Q: What does MACE-MPA-0 (machine-learned potential) give for intermetallic AuCu₅Al₂ (I4/mmm, No. 139) (remark: without LO-TO splitting)?
A: The highest optical phonon frequency at Γ is 296 cm-1.

Q: What does Stillinger-Weber (force field) give for Hg₂Zn₃S₂Te₃ (Imm2, No. 44) (-1% axial strain in the [100] direction) (remark: without LO-TO splitting)?
A: The highest optical phonon frequency at Γ is 418 cm-1.

Q: What does PET-OMAD-S+D3(BJ) (machine-learned potential) give for SnH3Cl (Cmc21) (at 4 GPa) (remark: without LO-TO splitting)?
A: The highest optical phonon frequency at Γ is 1963 cm-1.

Task: estimate the GGA-PBEsol result for vanadium hafnium tantalum carbide (VHfTaC₃) (P-3m1, No. 164) (remark: without LO-TO splitting).
Answer: highest optical phonon frequency at Γ 715 cm-1

Q: What does GGA-PBEsol give for gold indium phosphide (Au₅InP) (P4/mmm, No. 123) (remark: without LO-TO splitting)?
A: The highest optical phonon frequency at Γ is 201 cm-1.

Task: estimate the GGA-PBEsol result for ruthenium palladium germanide (RuPdGe₂) (P4/mmm, No. 123) (remark: without LO-TO splitting).
Answer: highest optical phonon frequency at Γ 240 cm-1

Q: What does GGA-PBEsol give for VSnO2 (R-3m) (remark: without LO-TO splitting)?
A: The highest optical phonon frequency at Γ is 490 cm-1.

Task: estimate the CHGNet 0.3.0 (machine-learned potential) result for intermetallic Ba₂SrLa₃Ca₆ (I4mm, No. 107) (remark: without LO-TO splitting).
Answer: highest optical phonon frequency at Γ 118 cm-1

Q: What does r²SCAN give for lanthanum gold sulfide (LaAuS₂) (Pmma, No. 51) (remark: without LO-TO splitting)?
A: The highest optical phonon frequency at Γ is 336 cm-1.

Q: What does r2SCAN+rVV10 give for lead tin iodide (Pb₂SnI₆) (R-3m, No. 166) (remark: without LO-TO splitting)?
A: The highest optical phonon frequency at Γ is 144 cm-1.

Task: estimate the PET-OMAD-S+D3(BJ) (machine-learned potential) result for potassium zinc antimonide (K₄ZnSb₂) (R-3m, No. 166) (biaxially strained by +1% in the (10-10) plane) (remark: without LO-TO splitting).
Answer: highest optical phonon frequency at Γ 291 cm-1

Q: What does PET-OMat-S (machine-learned potential) give for intermetallic VNb₂ (I4/mmm, No. 139) (at the lattice parameters of VMo₂) (remark: without LO-TO splitting)?
A: The highest optical phonon frequency at Γ is 251 cm-1.

Task: estimate the HSE03 result for Zn₅S₄Se (R3m, No. 160) (remark: without LO-TO splitting).
Answer: highest optical phonon frequency at Γ 336 cm-1

Task: estimate the GGA-PBEsol result for intermetallic Zr₅Zn (P4/mmm, No. 123) (remark: without LO-TO splitting).
Answer: highest optical phonon frequency at Γ 195 cm-1

Q: What does SevenNet-0 (machine-learned potential) give for titanium chromium carbide (TiCrC₂) (R3m, No. 160) (remark: without LO-TO splitting)?
A: The highest optical phonon frequency at Γ is 823 cm-1.

Q: What does rVV10 give for P (P2/m) (-0.5% uniaxial strain along [010]) (remark: without LO-TO splitting)?
A: The highest optical phonon frequency at Γ is 452 cm-1.
Measurements on unstrained P (orthorhombic A17 black phosphorus, Cmce) find a highest zone-centre phonon of 467 cm⁻¹ (Raman).

Q: What does r²SCAN give for intermetallic Sr₄Zn (Pm-3m, No. 221) (at the lattice parameters of Sr₄Ag) (remark: without LO-TO splitting)?
A: The highest optical phonon frequency at Γ is 150 cm-1.

Q: What does HSE give for MgPbSSe (P4/mmm, No. 123) (at the lattice parameters of MgCdSSe) (remark: without LO-TO splitting)?
A: The highest optical phonon frequency at Γ is 245 cm-1.

Q: What does PET-OMat-S (machine-learned potential) give for silver indium gallium telluride (Ag₂InGaTe₄) (I-4, No. 82) (external pressure of 8 GPa) (remark: without LO-TO splitting)?
A: The highest optical phonon frequency at Γ is 230 cm-1.

Q: What does MACE-MPA-0 (machine-learned potential) give for inverse Heusler Mn₂FeAl (at the lattice parameters of Mn₂FeGa) (remark: without LO-TO splitting)?
A: The highest optical phonon frequency at Γ is 293 cm-1.

Task: estimate the MACE-MPA-0 (machine-learned potential) result for TiNbAl6 (Cmmm) (remark: without LO-TO splitting).
Answer: highest optical phonon frequency at Γ 367 cm-1

Task: estimate the HSE06+D3 result for 1T-HfSe₂ (-1.6% axial strain in the [1-100] direction) (remark: without LO-TO splitting).
Answer: highest optical phonon frequency at Γ 232 cm-1

Q: What does MACE-MPA-0 (machine-learned potential) give for Sr2Cu2CoO2S2 (I4/mmm) (remark: doubtful: it relaxed to a cell whose proportions differ from the given one's by over 8%; without LO-TO splitting)?
A: The highest optical phonon frequency at Γ is 396 cm-1.

Q: What does HSE give for MgMnCo2 (P4/mmm) (-2.25% biaxial strain in the (001) plane, other dimensions held) (remark: doubtful: it relaxed to a cell whose proportions differ from the given one's by over 8%; without LO-TO splitting)?
A: The highest optical phonon frequency at Γ is 267 cm-1.